crystal	symmetry	functional	cell volume per atom [Å3/atom]	lab value
Sc$_{2}$RuPd	#225	OFR2	16.7	-
cubic K$_{2}$SiF$_{6}$	#225	PBEsol	14.6	volume 14.95 Å³/atom (298 K, diffraction)